DFT results

DFT-r2SCAN gives Cu substituting for Co in CoAg2Al2 in R3m (1 in 7) a density of states within about 0.4 eV of the Fermi level of 0.389 states/eV per atom, a spin polarisation near the Fermi level of -19.33 %, a net spin moment of the cell of 9.685 μB and a largest spin moment on one atom of 1.710 μB. r2SCAN+D4 gives a neutral Al vacancy (site 9 of 9) in InAl9Sb10 in P1 (40-atom cell, from the pure elements) (remark: doubtful) a formation energy of 2.75 eV. DFT-r2SCAN predicts that the (001) surface of D011 nickel trialuminide (7.2 Å thick film) has a surface energy of 1.30 J/m2. DFT-HSE06 gives a neutral Pt vacancy defect in La₂Ir₂Pt₂P₃ in I4̄m2 (36 atoms per supercell, pure elements as reference) (remark: doubtful: it includes the strain energy of another functional's geometry) a formation energy of 2.05 eV. DFT-PBEsol gives a neutral Pt vacancy in PtCu3Al in R3m (35-atom cell) a density of states within about 0.4 eV of the Fermi level of 0.405 states/eV per atom. DFT-PBEsol gives the (100) surface of CuIn₂AsTe₂ in I4̄m2 (8.7 Å thick film) a theoretical band gap of 0.22 eV. DFT-PBEsol gives the (100) surface of LaMn₂GeSi in I4mm (4.0 Å thick film) a work function of 3.79 eV. r2SCAN+rVV10 gives an As dopant on a S site (site 2 of 3) in NbW₃S₃Se₅ in Pm (substitution level 1/6) (remark: doubtful) a lattice constant c of 12.72 Å. r2SCAN+rVV10 predicts that BaCa₂RuFe₂O₉ in P3m1 has a formation energy of -2.21 eV/atom. WC gives the (010) surface of WRu₆Al₅ in Cmmm (12.7 Å thick film) a density of states within about 0.2 eV of the Fermi level of 0.644 states/eV per atom. r2SCAN+D3(BJ)-ATM gives Cd₂CuP₂O₈ in P1̄ a volume of 12.5 Å³/atom. Experimentally, Cd2CuP2O8 (P-1) has a volume of 12.51 Å³/atom (295 K, diffraction). DFT-r2SCAN predicts that Zn₃Se₂Te in Imm2 has a lattice constant a of 4.118 Å, a lattice constant b of 12.34 Å and a lattice constant c of 5.804 Å. BEEF-vdW gives the (100) surface of La₂NBi in P4/nmm (7.2 Å thick film) (remark: doubtful: it includes the strain energy of another functional's geometry) a surface energy of 0.87 J/m2. HISS predicts that Pb5Se2Te3 in I4/mmm has a theoretical band gap of 0.96 eV. DFT-PBEsol predicts that a Co dopant on a Mn site in GdV₄Mn₃O₁₂ in Im3̄ (substitution level 1/6) has a density of states within about 0.4 eV of the Fermi level of 0.736 states/eV per atom, a spin polarisation near the Fermi level of 4.60 %, a net spin moment of the cell of 48.39 μB and a largest spin moment on one atom of 6.911 μB. DFT-HSE06 gives a N dopant on a C site in WC-type molybdenum monocarbide (substitution level 1/18) a density of states within about 0.4 eV of the Fermi level of 0.146 states/eV per atom.